DFT results

With revPBE, we obtain for TaC (P63mc) a calculated band gap of 0.00 eV.
With LAK, we obtain for ordered In0.5Ga0.25Al0.25As (Pm) a calculated band gap of 0.71 eV.
In experiments on unstrained KTa0.5Nb0.5O3 (alloy), the band gap is 3.6 eV. Calculations on ordered KTa0.5Nb0.5O3 (P4/mmm) (+4.5% [100] uniaxial strain) with HSE06 yield a calculated band gap of 2.83 eV.
Calculations on HfPtS4 (P2/m) with GLLB-SC yield a calculated band gap of 1.09 eV.
Calculations on ordered Si0.125Ge0.875 (Pmm2) (under biaxial strain of +1% in the (001) plane, other dimensions fixed) with PBE yield a calculated band gap of 0.00 eV.
As measured, TiO2 (TiO2 (B), C2/m) has a band gap of 3.0 eV (n-type). With GFN1-xTB (tight binding), we obtain for TiO2(B) (C2/m) (at p = 4 GPa) a calculated band gap of 2.10 eV.
In experiments on AlH3 (R-3c), the optical gap is 3.72 eV (powder, UV-vis diffuse reflectance absorption edge). Calculations on α-AlH3 with HSE06@PBE yield a calculated band gap of 3.25 eV.
Calculations on HfNb4N5 (Immm) (at p = 4 GPa) with optB88-vdW yield a calculated band gap of 0.00 eV.
With PBEsol, we obtain for Na3CuO2 (Ibam) (biaxial ε∥ = -1.6%, (001) plane) a calculated band gap of 1.39 eV.
Calculations on Pt2PdRuSi4 (Pm) with PW91 yield a calculated band gap of 0.00 eV.
Calculations on LiOH (Cmcm) with PBE0 yield a calculated band gap of 6.31 eV.
When MgCl2 (R-3m) is measured, the band gap is 7.5 eV (estimated from Cl K X-ray emission and absorption spectra). Calculations on MgCl2 (Pnnm) with PBEsol yield a calculated band gap of 4.80 eV.
When unstrained SrTiO3 (Pm-3m) is measured, the band gap is 3.2 eV (298 K). With GW (G0W0@PBE), we obtain for SrTiO3 (Amm2) (+0.8% uniaxial strain along [100]) (remark: doubtful: the cell may not be fully relaxed) a calculated band gap of 3.36 eV.
With PBE, we obtain for PdNi3Ge2Si2 (Pm) (under biaxial strain of +2% in the (001) plane, other dimensions fixed) a calculated band gap of 0.00 eV.
Experiment gives Mg0.5Zn0.5O (alloy) a band gap of 4.5 eV (film, metastable solid solution). Calculations on ordered Mg0.5Zn0.5O (R-3m) (uniaxial [1-100] strain of +2%, laterally clamped) with PBEsol yield a calculated band gap of 2.39 eV.
With rev-vdW-DF2, we obtain for CdSiSe2 (P-6m2) (lattice parameters set to CdSiS2 values) a calculated band gap of 0.00 eV.
Calculations on Mg3CdZn2O6 (Cm) (+2% biaxial strain in the (001) plane) with PBE0@PBE yield a calculated band gap of 3.62 eV.
With HSE06@PBE, we obtain for Si2GeN4 (P21/m) (uniaxial [010] strain of +2%, laterally clamped) a calculated band gap of 4.91 eV.
Calculations on MgB2H8 (P42nm) (+1% biaxial strain in the (100) plane, other dimensions held) with optB86b-vdW yield a calculated band gap of 5.43 eV.
Calculations on ordered Ge0.5Si0.5O2 (C2) (biaxial ε∥ = -1.6%, (001) plane) with LDA yield a calculated band gap of 4.36 eV.
With AM05, we obtain for ordered Zn1.5Cd0.5SnO4 (Pm) (-3.6% [001] uniaxial strain) a calculated band gap of 0.82 eV.
Calculations on a 2D form of SnSe2 (isotropic in-plane strain of +3%) with HSE06 yield a calculated band gap of 1.61 eV.
With PBEsol, we obtain for CdZn3Se2Te2 (Pm) (+2.4% biaxial strain in the (001) plane) a calculated band gap of 0.54 eV.
Calculations on GeSi4C5 (Cm) (on the lattice of SnSi4C5) with HSE06@PBE yield a calculated band gap of 2.32 eV.